crystal, space group, system, theory, result, measured
Mo3GeSi5, No. 115, -, DFT (r2SCAN), atomic volume 13.6 Å3/atom, -
RuV2O6, No. 14, -, r²SCAN+U+rVV10, magnetic moment per atom 0.22 μB per atom, -
Ba2TaO5, No. 1, -, DFT (r2SCAN), atomic volume 16.3 Å3/atom, -
InSbSe3, No. 160, -, r²SCAN+rVV10, atomic volume 28.8 Å3/atom, -
Mn3AlB4, No. 47, -, DFT (r2SCAN), B0 151 GPa, -
Na2HfS3, No. 12, -, DFT (r2SCAN), B0 48 GPa, -
Mg4InPSe4, Pmc21, -, r²SCAN+rVV10, computed band gap 1.82 eV, -
Mg5Se3S2, Immm, -, r²SCAN+rVV10, crystal density 3.66 g/cm3; formation energy with respect to competing phases 11 meV per atom; cohesive energy per atom 3.89 eV/atom, -
InSb, No. 166, -, r²SCAN+rVV10, atomic volume 35.0 Å3/atom, InSb (F-43m): volume 34.12 Å³/atom (diffraction)
BaMnGe, P4/nmm, -, DFT (r2SCAN), shear modulus 23 GPa; modulus of elasticity in tension 55 GPa, -
Na4Sn2OsVO12, No. 2, -, DFT (r2SCAN), B0 138 GPa, -
NbCo2As3, No. 62, -, r²SCAN+rVV10, computed band gap 0.00 eV, -
La2Pd2S5, No. 38, -, r²SCAN+rVV10, computed minimum direct band gap 0.46 eV, -
MoMn4C2, No. 15, -, DFT (r2SCAN), magnetic moment per atom 0.14 μB per atom, -
CaLaAlHfO6, No. 4, -, DFT (r2SCAN), atomic volume 11.9 Å3/atom, -
Bi2PdHfSe6, No. 1, -, r²SCAN+rVV10, formation energy -0.65 eV/atom, -
IrCuSi2, C2/c, -, DFT (r2SCAN), magnetic moment per atom 0.00 μB per atom, -
V3Fe5Zn2, Pmma, -, DFT (r2SCAN), maximum atomic magnetic moment μ_max 2.75 μB; μ0M 0.00 T; unsigned degree of spin polarisation at EF 0.00 %, -
CoVN2, Pna21, -, DFT (r2SCAN), computed band gap 0.00 eV, -
SnMo2O6, No. 14, -, r²SCAN+U+rVV10, atomic volume 11.7 Å3/atom, -
NiSc2SbO6, P63/m, -, r²SCAN+U+rVV10, formation energy -2.49 eV/atom, -
SrCo2GeO6, No. 176, -, DFT (r2SCAN), formation energy -1.95 eV/atom, -
Ca3Ag4Au3, No. 62, -, DFT (r2SCAN), formation energy -0.51 eV/atom, -
CsLiMgCl4, No. 173, -, DFT (r2SCAN), atomic volume 32.5 Å3/atom, -
InSnGeN3, No. 31, no spin, r²SCAN+rVV10, crystal density 6.39 g/cm3; cohesive energy per atom 4.18 eV/atom, -
ScCrF6, No. 225, -, r²SCAN+U, crystal density 2.92 g/cm3; formation energy with respect to competing phases 7 meV per atom, -
Re3Se4Cl, No. 2, -, r²SCAN+rVV10, computed band gap 1.29 eV, optical gap 1.48 eV (photoluminescence)
Mn(SO4)F, No. 15, -, r²SCAN+U, formation energy -1.88 eV/atom, -
double perovskite Ba2MnWO6, -, -, r²SCAN+U, shear modulus 68 GPa; modulus of elasticity in tension 175 GPa, -
RuCu3Si3, No. 2, -, DFT (r2SCAN), formation energy -0.20 eV/atom, -
InI2, Pnna, -, HSEsol, computed band gap 2.29 eV, -
GaSi, No. 2, -, DFT (r2SCAN), crystal density 4.01 g/cm3; formation energy with respect to competing phases 43 meV per atom; cohesive energy per atom 3.71 eV/atom, -